| crystal | space group | system | measured | functional | remark | result |
|---|---|---|---|---|---|---|
| RbPbBi | P6₃mc, No. 186 | (11-20) in-plane biaxial strain of +1% | - | DFT-HSE06 | - | calculated Eg (direct) 0.535 eV; ΔE vs. the undeformed cell 0.760 meV per atom; mean in-plane stress σ∥ (positive = tensile) 0.309 GPa |
| triclinic CuWO₄ | - | (001) in-plane biaxial strain of -1.2% | CuWO4 (triclinic cuproscheelite, P-1): a = 4.709, b = 5.845, c = 4.884 Å (powder x-ray diffraction, on the paper's own axes); unstrained CuWO4 (P-1): density 7.5 g/cm³ (298 K) | DFT-r2SCAN | - | a 4.635 angstrom; length of lattice vector b 4.838 angstrom; lattice parameter c 5.944 angstrom; mass per unit volume 7.833 g/cm³; average nearest-neighbor distance ⟨dNN⟩ 1.850 angstrom; shortest W nearest-neighbour distance 1.785 angstrom |
| ordered AlAs₀.₈Sb₀.₂ | I-4, No. 82 | uniaxial strain ε = +0.75% along [001] | - | DFT-r2SCAN | - | atomic volume 24 Å³ per atom |
| Hf₃Si₃N₈ | C2, No. 5 | (001) in-plane biaxial strain of +0.5% | - | DFT-PBEsol | - | calculated VBM–CBM gap 1.8 eV |
| Zr8C4N | P-4m2 | - | - | DFT-r2SCAN | - | DOS within ~0.4 eV of EF 0.437 states/eV per atom |
| Mn3Pt12Cu | P4/mmm | - | - | DFT-r2SCAN | - | atomic volume 15 Å³ per atom |
| AgNCO | Cmcm, No. 63 | pressurized to 8 GPa | - | rev-vdW-DF2 | - | atomic volume 12 Å³ per atom |
| ordered Sn₀.₇₅Ge₀.₂₅Te | P2/c, No. 13 | uniaxial strain ε = +1.5% along [001] | - | DFT-r2SCAN | - | median of the energy distribution of optical transitions 1.565 eV; ΔE vs. the undeformed cell 1.163 meV per atom; uniaxial stress (tension positive) 0.853 GPa |
| Y₃Co₂Sn₃ | C2/m, No. 12 | -2.25% equibiaxial strain in (001), other strain components zero | - | DFT-r2SCAN | - | DOS within ~0.2 eV of EF 0.599 states/eV per atom; ΔE vs. the undeformed cell 15.70 meV per atom; mean in-plane stress σ∥ (positive = tensile) -5.191 GPa |
| C₂₂H₁₀Cl₄N₂ | P-1, No. 2 | pressurized to 6 GPa | - | r2SCAN+D3(BJ) | - | conduction-band effective mass 1.02 mₑ |
| KTlZn₂P₂ | P-3m1, No. 164 | - | - | DFT-r2SCAN | - | atomic volume 24 Å³ per atom |
| Ca₂CoO₃ | Immm, No. 71 | lattice fixed to that of Ca₂MnO₃ | - | DFT-PBEsol | - | spectral reflectance at 589 nm 21.92 %; index of refraction at 589 nm 2.755; extinction coefficient κ (λ = 589 nm) 0.122; index of refraction at 193 nm 1.956; extinction coefficient κ (λ = 193 nm) 0.900 |
| CoCu₅ | P2/m, No. 10 | - | - | DFT-PBEsol | - | avg. NN distance at the Co site (12 neighbors) 2.503 angstrom |
| FeS₂I | C2/m, No. 12 | +4.5% equibiaxial strain in (001), other strain components zero | - | GAM | - | DOS within ~0.4 eV of EF 1.025 states/eV per atom; largest local spin magnetic moment μ_spin 2.663 μB |
| HfMn₃Ga₈ | P3m1, No. 156 | pressurized to 6 GPa | - | rSCAN | - | DOS within ~0.4 eV of EF 0.381 states/eV per atom; DOS spin polarization near EF -7.07 %; largest local spin magnetic moment μ_spin 3.817 μB |
| Mo₂TaNbAs₆ | Cm, No. 8 | pressurized to 3 GPa | - | r2SCAN+D3(BJ)+SOC | - | DOS within ~0.2 eV of EF 0.420 states/eV per atom |
| FeCoPtNi | Pmmm | +1.5% uniaxial strain along [010] | - | DFT-PBEsol | - | DOS within ~0.2 eV of EF 0.750 states/eV per atom; mean Fermi velocity ⟨vF⟩ 3.638 10⁵ m/s; DOS spin polarization near EF -40.21 %; largest local spin magnetic moment μ_spin 2.855 μB; ΔE vs. the undeformed cell 1.475 meV per atom; uniaxial stress (tension positive) 2.710 GPa |
| Mg₂CoSn | P6₃/mmc, No. 194 | - | - | MVS | - | DOS within ~0.2 eV of EF 0.528 states/eV per atom |
| TaSn2SSe5 | P3m1 | -2.25% biaxial strain in the (0001) plane | - | rev-vdW-DF2 | - | DOS within ~0.2 eV of EF 0.265 states/eV per atom; ΔE vs. the undeformed cell 11.03 meV per atom; mean in-plane stress σ∥ (positive = tensile) -3.373 GPa |
| PdTeBr | C2/m | - | - | rev-vdW-DF2 | - | formation energy -0.4 eV per atom |
| Ta₂WGe₂ | P4/mbm, No. 127 | (001) in-plane biaxial strain of +1.5% | - | DFT-HSE06 | - | DOS within ~0.2 eV of EF 0.424 states/eV per atom |
| Sn3SeTe2 | P-3m1 | - | - | PET-OMAD-S (machine-learned potential) | - | atomic volume 29 Å³ per atom |
| U₂PdC₂ | I4/mmm, No. 139 | - | - | MACE-MPA-0 (machine-learned potential) | without LO-TO splitting | maximum zone-center phonon frequency (no LO-TO splitting) 441 cm^-1 |
| Ag₂Ga₂STe₃ | Pm, No. 6 | P1 site ordering, fraction of unlike pairs = 50% | - | DFT-HSE06 | - | DOS within ~0.4 eV of EF 0.120 states/eV per atom |